First-principles data

wurtzite SnC [P63mc], (11-20) surface, 5.3 Å film, hydrogen-capped
functional: HSE06@PBE
computed smallest direct gap: 4.077 eV

ordered InTe₀.₂₅Se₀.₂₅S₀.₅ [Cm, #8], nanosheet, layer count 1
functional: HSE06@PBE
computed smallest direct gap: 2.126 eV

ordered Cs₀.₅Rb₀.₅Cl [P-3m1, #164]
functional: r²SCAN
computed smallest direct gap: 5.627 eV

Mo₃S₄Se₂ [Cm, #8], nanosheet, layer count 1
functional: LDA
computed smallest direct gap: 1.710 eV

ordered Sr₀.₅Ca₀.₅S₀.₅Te₀.₅(11-20) slab [R3m, #160], 8.8 Å thick film
functional: PBE
computed smallest direct gap: 2.019 eV

Ge₂SiN₄(010) slab [P2₁/m, #11], 4.6 Å thick film
functional: PBEsol
computed smallest direct gap: 0.481 eV

rock-salt SnTe [Fm-3m], (001) surface, 15.7 Å film
functional: PBE
computed smallest direct gap: 0.248 eV
experiment: bulk SnTe (NaCl type, Fm-3m): band gap 0.3 eV

orthorhombic ZnGeN₂(100) slab, 13.6 Å thick film
functional: PBE
computed smallest direct gap: 1.129 eV
experiment: bulk ZnGeN2 (Pna21): band gap 3.2 eV

CaCdAsBr(11-20) slab [P-6m2, #187], 4.8 Å thick film
functional: HSE06
computed smallest direct gap: 2.744 eV

PbSnS₂(11-20) slab [R-3m, #166], 8.4 Å thick film
functional: HSEsol
computed smallest direct gap: 1.790 eV

GeBiSbTe₄ [R3m, #160]
functional: rev-vdW-DF2
computed smallest direct gap: 0.366 eV
experiment: GeBiSbTe4 (trigonal, R-3m): band gap 0.2 eV

orthorhombic GeS, nanosheet, 2 layers thick
functional: PBE0@PBE
computed smallest direct gap: 2.796 eV
experiment: bulk GeS (Pnma): smallest direct gap 1.6 eV (single crystal, room-temperature absorption)

Mg2SnSiN4 [I-4], (100) surface, 9.4 Å film
functional: HSE06
computed smallest direct gap: 0.585 eV

ZnTe, slab model of the (10-10) surface, around 7 Å in thickness
functional: HSE06
computed smallest direct gap: 2.667 eV

CsPbBr₃(010) slab [Pnma, #62], 9.0 Å thick film
functional: PBE+D3(BJ)
computed smallest direct gap: 3.160 eV

ZrO₂, slab model of the (010) surface, ≈8 Å thick, Zr → W substitution at the outermost Zr sites
functional: HSE06@PBE
computed smallest direct gap: 2.748 eV

ordered RbBr₀.₅I₀.₅(110) slab [P4/mmm, #123], 10.6 Å thick film
functional: PBE+D4
computed smallest direct gap: 4.077 eV

2H-GaP
functional: WC
computed smallest direct gap: 1.213 eV
experiment: GaP (P63mc): band gap 2.19 eV (nanostructure, film, 10 K, photoluminescence excitation)

MgZnO2 [P3m1], (11-20) surface, 9.8 Å film
functional: WC
computed smallest direct gap: 2.072 eV
experiment: MgZnO2 (alloy, P63mc): band gap 4.5 eV (film)

In3GaAlP5 [Imm2], (010) surface, 8.1 Å film
functional: r²SCAN
computed smallest direct gap: 1.781 eV

InScO₃ [C2/m, #12]
functional: BLYP
computed smallest direct gap: 3.112 eV

ordered Si₀.₅Ge₀.₅(11-20) slab [P3m1, #156], 7.9 Å film with H-terminated surfaces
functional: PBE
computed smallest direct gap: 1.246 eV

ordered In₀.₅Ga₀.₅S₀.₅Te₀.₅(100) slab [Pmn2₁, #31], 6.1 Å thick film
functional: HSE06@PBE
computed smallest direct gap: 0.968 eV

wurtzite InSb [P63mc], (10-10) surface, 8.1 Å film
functional: PBE
computed smallest direct gap: 0.736 eV
experiment: bulk InSb (sphalerite, F-43m): band gap 0.17 eV (300 K, direct)

Cd₂ZnS₂Se(010) slab [Imm2, #44], 18.2 Å thick film
functional: SCAN
computed smallest direct gap: 1.737 eV

ordered Hf₀.₂₅Zr₀.₇₅Se₂ [P-3m1, #164]
functional: HSE06@PBE
remark: doubtful: the step to a band edge, which was taken from another method's bands, may not hold here
computed smallest direct gap: 1.031 eV

In3P2Sb [I-4m2], (100) surface, 4.3 Å film
functional: LDA
computed smallest direct gap: 0.940 eV

MgO(110) slab [Fm-3m, #225], 7.5 Å thick film
functional: PBE0@PBE
computed smallest direct gap: 4.183 eV
experiment: bulk MgO (rock salt, Fm-3m): band gap 7.7 eV

ordered In₀.₆Al₀.₄As(11-20) slab [R3m, #160], 6.3 Å thick film
functional: HSE03
computed smallest direct gap: 1.071 eV

Ga2TeSe [R3m]
functional: LDA
computed smallest direct gap: 0.193 eV
experiment: GaTe0.5Se0.5 (alloy, monoclinic, C2/m): band gap 1.8 eV (nanostructure, photoluminescence)

Cd₃SSeTe(010) slab [Cm, #8], 6.5 Å thick film
functional: AM05
computed smallest direct gap: 1.749 eV

SnO [Pmn2₁, #31], nanosheet, 4 layers thick
functional: LDA
computed smallest direct gap: 2.021 eV
experiment: bulk SnO (P4/nmm): smallest direct gap 2.27 eV